r²SCAN gives Hf2Fe2Ir2AlGa (P-4m2) (1 + 1 superlattice) an average volume per atom of 14.5 Å³ per atom.

GGA-PBEsol predicts that triclinic FePtCo2Mn4Pd4 (P1) (2 + 2 superlattice) (remark: not the ground state) has an average volume per atom of 13.5 Å³ per atom.

HSE predicts that tetragonal CuAgSc2S4 (I-4) (1 + 1 superlattice) has a mass density of 3.557 g/cc, an average nearest-neighbour interatomic distance of 2.409 angstrom, a lattice parameter along the a axis of 5.598 angstrom, a c of 11.61 angstrom, a mean nearest-neighbour (NN) distance of copper for a coordination number of 4 of 2.361 angstrom and a mean nearest-neighbour (NN) distance of silver for a coordination number of 4 of 2.564 angstrom.

SCAN gives orthorhombic Rb2SrCaAsP (Pmm2) (1 + 1 superlattice) an average volume per atom of 36.0 Å³ per atom.

GGA-PBEsol predicts that Ni2TeS6 (P-31m) has a mass density of 4.848 g/cc, an average nearest-neighbour interatomic distance of 2.337 angstrom, a lattice parameter along the a axis of 6.060 angstrom, a c of 4.711 angstrom and a mean nearest-neighbour (NN) distance of sulfur for a coordination number of 2 of 2.307 angstrom.

GGA-PBEsol predicts that Sc2Ir4SnGe (P4/nmm) (2 + 2 superlattice) has a heat of formation of -0.69 eV per atom.

SCAN gives cubic CsKV2N4 (F-43m) a calculated Eg of 0.81 eV.

M06-SX gives 1T-HfS2 a calculated Eg of 2.11 eV. When HfS2 (P-3m1) is measured, the band gap is 2.0 eV (1T layered).

r²SCAN gives matlockite-type BaFI (P4/nmm) a conduction-band effective mass of 0.48 mₑ.

HSE gives orthorhombic CuNiO2 (Pmmm) (3 + 3 superlattice) an average volume per atom of 10.3 Å³ per atom.

HSE gives monoclinic AlInGa2As4 (Pm) (1 + 1 superlattice) an average volume per atom of 24.2 Å³ per atom.

r²SCAN predicts that monoclinic NbMoAs2 (Pc) (2 + 2 superlattice) has a calculated Eg of 0.00 eV.

PBEsol+D3(BJ) gives a sheet of SrH2S2 an electron affinity of 1.13 eV.

DFT-LDA gives tetragonal CaRhGeN (P4/nmm) an electronic DOS in a window of about ±0.4 eV centered on the Fermi energy of 0.245 states/eV per atom.

HSE gives hexagonal SrAuBi (P6_3mc) (remark: doubtful: it includes the strain energy of another functional's geometry) a heat of formation of -0.82 eV per atom.

r²SCAN gives trigonal K6OSe2 (P-3m1) a heat of formation of -1.25 eV per atom.